C6H6N2O2 (space group Pna2_1) (at 4 GPa) was studied in PET-OMat-S+D3(BJ) (machine-learned potential), where its volume per atom equals 7.7 Å3/atom. Measurements on C6H6N2O2 (Pna21) at ambient pressure find a volume of 9.22 Å³/atom (100 K, diffraction).